With DFT-PBEsol, we obtain for LiTiPdTl (F-43m) a mean atomic volume of 15.9 Å³/atom.

With PBEsol+D3, we obtain for delafossite CuGaO2 (R-3m) a mean atomic volume of 10.9 Å³/atom. In the lab, it shows a volume of 11.32 Å³/atom (diffraction).

Calculations on tetragonal Ti2CuAl5 (P4/mmm) with DFT-PBEsol yield a mean atomic volume of 15.3 Å³/atom.

Calculations on tetragonal LaTi2Ir2 (I4/mmm) with MS2 yield a mean atomic volume of 19.7 Å³/atom.